DFT results

dibarium titanate (Fmm2) by r²SCAN => volume 15 A^3/atom; vs lab value: Ba2TiO4 (P21/c): volume = 17.61 Å³/atom (diffraction)
Mg2Ni20B7 (Fm-3m) by GGA-PBEsol => volume 10 A^3/atom